formula  symmetry  system  functional  remark  result  lab value
LiCaN  Pnma  -2% biaxial strain in the (001) plane  HSE06@PBE  -  calculated band gap 2.59 eV  -
ordered Na₀.₅Li₀.₅TaO₂  P3̄m1  +1.6% biaxial strain in the (0001) plane  PBEsol  -  volume 10.4 Å³ per atom  -
TiSiO4  F-43m  -  PBE  -  volume 20.9 Å³ per atom  -
ScAlN2  I41/amd  -  r2SCAN+rVV10  doubtful: it includes the strain energy of another functional's geometry  formation energy -1.79 eV per atom  -
KLaRu₂O₆  P4/mmm  -  PBE  -  formation energy -1.72 eV per atom  -
PbTe  P6₃/mmc  -4.5% biaxial strain in the (0001) plane  PBE  -  energy relative to the unstrained cell 24.34 meV/atom; mean in-plane stress, positive in tension -2.471 GPa  -
GeSi3  Cmcm  -  PBEsol  -  volume 20.8 Å³ per atom  -
BaPbSn2O6  Pm  on the lattice of BaPbTi2O6  PBE  -  hole mass (harmonic mean over directions) 1.270 m_e  -
CrTiZrN3  Imm2  -1% biaxial strain in the (001) plane  SevenNet-0 (machine-learned potential)  -  volume 10.3 Å³ per atom  -
ordered MoSe₀.₅Te₁.₅  P3m1  -  LDA  -  formation energy -0.35 eV per atom  -
rock salt LiCl  -  +2% biaxial strain in the (001) plane  LDA  -  electron effective mass 0.46 electron masses  -
HGaO₂  P2₁3  -  r2SCAN+rVV10  doubtful: it includes the strain energy of another functional's geometry  formation energy -1.70 eV per atom  HGaO2 (Pnma): formation enthalpy = -705.1 kJ/mol (powder, from solubility measurements and heat-capacity entropy)
GaAl₃As₃Bi  R3m  -  PBEsol  -  lowest optical phonon at the zone centre (negative if imaginary) 32.43 cm⁻¹  -
Co₂RhO₄  Cm  -  r2SCAN  -  magnetic moment 0.85 μB per atom  -
KEuPd₅Cu₅  Cmm2  -  RPBE+U  -  magnetic moment 0.58 μB per atom  -
MgGeN₂  P3m1  +3% uniaxial strain along [0001], other dimensions held  r2SCAN  -  mean distance to the nearest neighbour 1.885 Å; shortest distance from Mg to its first shell of neighbours 1.999 Å; longest distance from Mg to its first shell of neighbours 2.227 Å  -
SnSi2O6  C2  -  rSCAN  -  calculated band gap 4.07 eV  -
PbNi₂O₃  Cmmm  at 4 GPa  r2SCAN  -  calculated band gap 0.00 eV  -
InAlTe₃  Cm  -  PBE+D3(BJ)  -  lowest optical phonon at the zone centre (negative if imaginary) 24.75 cm⁻¹  -
tetragonal rutile SnO₂  -  +2% biaxial strain in the (110) plane  r2SCAN+SOC  -  energy relative to the unstrained cell 15.57 meV/atom; mean in-plane stress, positive in tension 9.892 GPa  -
Ba2SrTi3O9  P4mm  -  rigid-ion Morse (force field)  doubtful  volume 12.6 Å³ per atom  -
CoCuAl₃  P3m1  -  PET-OMat-S (machine-learned potential)  -  lowest optical phonon at the zone centre (negative if imaginary) 168.0 cm⁻¹  -
FeCoF₄  Cmmm  -2.4% uniaxial strain along [010]  vdW-DF-C09  -  lowest optical phonon at the zone centre (negative if imaginary) -47.84 cm⁻¹  -
PbBr₂  Cmce  +1% biaxial strain in the (001) plane  r2SCAN+rVV10  -  volume 36.4 Å³ per atom  unstrained PbBr2 (Pnma): volume = 30.34 Å³/atom (diffraction)
ordered SrHf₀.₅Zr₀.₅O₃  P4/mmm  -  r2SCAN  -  formation energy -3.58 eV per atom  -
RhCu₃Al₈  C2  -  MACE-MPA-0 (machine-learned potential)  -  shear modulus (Hill average) 41.82 GPa; Young's modulus (Hill average) 112.2 GPa; Poisson's ratio (Hill average) 0.341; longitudinal speed of sound in a polycrystal 6.085 km/s; transverse speed of sound in a polycrystal 2.991 km/s; elastic Debye temperature 404.7 K  -
OsFeSb₃As  Pm  -3% uniaxial strain along [010]  SevenNet-l3i5 (machine-learned potential)  -  energy relative to the unstrained cell 5.217 meV/atom; uniaxial stress, positive in tension -3.073 GPa  -
Fe₂MnNi₃B₆  Amm2  -  PBE  -  density of states within about 0.4 eV of the Fermi level 0.448 states/eV per atom; spin polarisation near the Fermi level 3.75 %; largest spin moment on one atom 1.012 μB  -
CuAu-ordered AlGaN2  P-4m2  -2% biaxial strain in the (001) plane  r2SCAN+D3(BJ)  -  energy relative to the unstrained cell 8.163 meV/atom; mean in-plane stress, positive in tension -6.220 GPa  -
Ruddlesden-Popper Ba₂SnO₄  -  +3% biaxial strain in the (110) plane  PBEsol  -  calculated band gap 2.46 eV  -
ordered MoReS₂.₅Se₁.₅  Pm  +4.5% shear strain between [010] and [001]  optB88-vdW  doubtful: the cells may differ in a second way, such as a distortion that only some of them made, so their differences needn't come from the stated change  density of states within about 0.4 eV of the Fermi level 0.465 states/eV per atom  -
CsNiCl₃  P6₃/mmc  -  LDA  -  calculated band gap 0.70 eV  optical gap = 3.51 eV (powder, diffuse reflectance)